Computed values

As measured, SrTa4O11 (P6322) at ambient pressure has a volume of 13.05 Å³/atom (295 K, diffraction). Within r²SCAN, the strontium tantalum oxide SrTa<sub>4</sub>O<sub>11</sub> (#182) (at 16 GPa) is found to have a cell volume per atom of 12.2 Å³ per atom.
Within PET-OMat-S (machine-learned potential), MoCo intermetallic (#51) is found to have a cell volume per atom of 12.9 Å³ per atom.
FePS (#14) was studied in PET-OMat-S (machine-learned potential), where its cell volume per atom equals 13.2 Å³ per atom.
Measurements on Cs2PoI6 (Fm-3m) find a volume of 45.52 Å³/atom (diffraction). Cs<sub>2</sub>PoI<sub>6</sub> (#225) was studied in rev-vdW-DF2, where its cell volume per atom equals 45.5 Å³ per atom.
Within MACE-MPA-0 (machine-learned potential), FePdNi intermetallic (#12) is found to have a cell volume per atom of 13.0 Å³ per atom.
Mo<sub>6</sub>Al<sub>7</sub> intermetallic (#166) (-2% uniaxial strain along [0001]) was studied in r2SCAN+D3(BJ), where its cell volume per atom equals 14.4 Å³ per atom.
Within HSE06, ScNbNi4Al2 (P-6m2) is found to have a cell volume per atom of 13.8 Å³ per atom.
Within r²SCAN, TiAl<sub>7</sub> intermetallic (#225) (-1% biaxial strain in the (001) plane) is found to have a cell volume per atom of 15.7 Å³ per atom.